{"compound": "tetragonal Al2CoMn", "space_group": "P4/mmm", "system": "-2.4% biaxial strain in the (110) plane", "method": "MACE-MPA-0 (machine-learned potential)", "V/N [A^3/atom]": 12.0}
{"compound": "trigonal Cd4MnS5", "space_group": "P3m1", "method": "SevenNet-l3i5 (machine-learned potential)", "V/N [A^3/atom]": 25.4}
{"compound": "trigonal W2N", "space_group": "P-31m", "method": "PBE", "V/N [A^3/atom]": 12.5}
{"compound": "orthorhombic GeSiO4", "space_group": "Cmmm", "system": "+2% uniaxial strain along [001]", "method": "rigid-ion Morse (force field)", "V/N [A^3/atom]": 8.9}
{"compound": "orthorhombic AlBiO3", "space_group": "Imma", "method": "SevenNet-0 (machine-learned potential)", "V/N [A^3/atom]": 11.0}
{"compound": "hexagonal diamond Si", "system": "-1% biaxial strain in the (10-10) plane", "method": "spline MEAM (force field)", "V/N [A^3/atom]": 19.8, "experiment": "unstrained Si (Fd-3m): volume = 20.02 Å³/atom (diffraction)"}
{"compound": "TaVO5", "space_group": "P21/m", "system": "at 6 GPa", "method": "PBEsol", "V/N [A^3/atom]": 12.4, "experiment": "TaVO5 (Pnma) at ambient pressure: volume = 16.19 Å³/atom (diffraction)"}
{"compound": "monoclinic SnSi3O8", "space_group": "C2/m", "system": "-2% biaxial strain in the (010) plane", "method": "r²SCAN", "V/N [A^3/atom]": 8.5}
{"compound": "anatase-type SnO2", "space_group": "I41/amd", "method": "r²SCAN", "V/N [A^3/atom]": 13.6, "experiment": "SnO2 (P42/mnm): volume = 11.92 Å³/atom (diffraction)"}
{"compound": "trigonal W2Se3Te", "space_group": "P3m1", "system": "P3m1 order with 15% unlike pairs", "method": "rev-vdW-DF2", "V/N [A^3/atom]": 21.7}
{"compound": "L10 AlTi", "method": "AM05", "V/N [A^3/atom]": 15.8}
{"compound": "AlInN2", "space_group": "C2/m", "method": "PBEsol", "V/N [A^3/atom]": 10.6}
{"compound": "Nb", "space_group": "Fm-3m", "method": "PBE", "V/N [A^3/atom]": 18.8, "experiment": "Nb (Im-3m): volume = 18.07 Å³/atom (diffraction)"}
{"compound": "monoclinic Sn4In2CuAg9", "space_group": "Cm", "system": "+3% uniaxial strain along [100]", "method": "MACE-MPA-0 (machine-learned potential)", "V/N [A^3/atom]": 20.3}
{"compound": "monoclinic SnMoS4", "space_group": "P2/m", "method": "rVV10", "V/N [A^3/atom]": 21.5}
{"compound": "orthorhombic Zn2Hg3Cd3Se8", "space_group": "Cmm2", "method": "r²SCAN", "V/N [A^3/atom]": 27.4}
{"compound": "monoclinic HgCd2S2Se", "space_group": "Cm", "method": "PBE", "V/N [A^3/atom]": 27.6}
{"compound": "trigonal Mg4Sb2O9", "space_group": "P-3c1", "method": "PBE", "V/N [A^3/atom]": 11.2}
{"compound": "Cs4PbSnSe6", "space_group": "Cm", "system": "+1% biaxial strain in the (001) plane", "method": "PET-OMat-S (machine-learned potential)", "V/N [A^3/atom]": 44.2}
{"compound": "tetragonal HgPbSeTe", "space_group": "P4/mmm", "system": "at 2 GPa", "method": "PBEsol", "V/N [A^3/atom]": 27.3}
{"compound": "Zn2SeTe", "space_group": "P3m1", "system": "+1% uniaxial strain along [0001]", "method": "LDA", "V/N [A^3/atom]": 24.7}
{"compound": "trigonal CrWHfC3", "space_group": "P3m1", "method": "PBE", "V/N [A^3/atom]": 10.6}
{"compound": "trigonal Ge7Sn", "space_group": "P3m1", "method": "PET-OMat-S (machine-learned potential)", "V/N [A^3/atom]": 25.5}
{"compound": "S", "space_group": "P3121", "method": "r²SCAN", "V/N [A^3/atom]": 26.9, "experiment": "S (Fddd): volume = 25.78 Å³/atom (diffraction)"}